compound & symmetry & case & theory & volume [Å3/atom] & measured \\
\hline
InAlO3 & C2/m & - & rSCAN & 10.8 & - \\
ScCdInO4 & R3m, No. 160 & at p = 10 GPa & r2SCAN & 12.9 & - \\
rock salt CsI & - & -1.5% biaxial strain parallel to (001) & PBEsol & 54.3 & unstrained CsI (Pm-3m): volume 47.62 Å³/atom (diffraction) \\
PbCdSe2 & R-3m & at 1 GPa & PBEsol & 24.8 & - \\
Sr2NbTiO6 & P4/mmm, No. 123 & - & PBE & 12.9 & - \\
Ba2TiNbS6 & P-3m1, No. 164 & -2.4% uniaxial deformation along [1-100] & PBEsol & 22.1 & - \\
Cs2CoSe2O6 & C2/m & - & PBE+U & 18.4 & - \\
Ta2VC3 & P-6, No. 174 & - & r2SCAN+rVV10 & 11.1 & - \\
hexagonal La2O2S & P-3m1 & +1.5% biaxial strain in the (0001) plane & MACE-MPA-0 (machine-learned potential) & 20.3 & unstrained La2O2S (P-3m1): volume 19.70 Å³/atom (diffraction) \\
Hf5GaSn3 & P63/mcm & -1.5% uniaxial strain along [1-100] & PBEsol & 20.0 & - \\
RbLaZr2S6 & P4/mmm & - & PBE & 25.0 & - \\
CaMg9Co2 & P6/mmm, No. 191 & +0.8% uniaxial deformation along [1-100] & PBEsol & 22.1 & - \\
MgAl2SnO6 & R32, No. 155 & at p = 12 GPa & rigid-ion Morse (force field) & 9.1 & - \\
Se & P3121 & -3% biaxial strain in the (0001) plane & r2SCAN+rVV10 & 25.7 & unstrained Se (P3121): volume 26.10 Å³/atom (diffraction) \\
rhombohedral Bi & R-3m & - & PBEsol & 34.4 & volume 34.99 Å³/atom (4 K, diffraction) \\
GeSi5N8 & Pm, No. 6 & -1.2% biaxial strain parallel to (100) & PET-MAD-S 1.6 (machine-learned potential) & 10.5 & - \\